Calculated properties

## Ba2La2ZnW2O12 (R-3)
hybrid DFT (HSE06) results
calculated band gap: 4.75 eV
experimental value: band gap = 3.75 eV (powder, diffuse reflectance)

## LaInSiS₄ (Pna2₁)
DFT (r2SCAN) results
calculated band gap: 2.45 eV